{"formula": "SiO2", "sg": "P6222", "xc": "non-SCC DFTB (tight binding)", "ΔE relative to P21 [meV atom⁻¹]": -2.91}
{"formula": "ScMnCo", "sg": "Imma, #74", "case": "+3.38% shear strain between [010] and [001]", "xc": "PET-OMat-S (machine-learned potential)", "remark": "not the ground state", "strain energy E_s [meV atom⁻¹]": 3.286, "tangential stress [GPa]": 2.235}
{"formula": "L12 MnZn₃", "sg": "Pm-3m, #221", "xc": "DFT (PBEsol)", "remark": "not the ground state", "cell volume per atom [Å3/atom]": 13.0, "expt.": "volume 14.38 Å³/atom (diffraction)"}
{"formula": "Li₂ThN₂", "sg": "P-3, #147", "case": "at 9 GPa", "xc": "r2SCAN meta-GGA", "lattice parameter a [angstrom]": 6.286, "lattice constant c [angstrom]": 5.342, "mass density [g cm⁻³]": 7.466, "mean nearest-neighbour distance [angstrom]": 2.040, "shortest N–X distance (X in the first shell) [angstrom]": 1.944, "maximum distance from N to its first-shell neighbors [angstrom]": 2.069, "expt.": "Li2ThN2 (P-3) at ambient pressure: a = 6.398, c = 5.547 Å (diffraction), density 6.98 g/cm³ (X-ray density)"}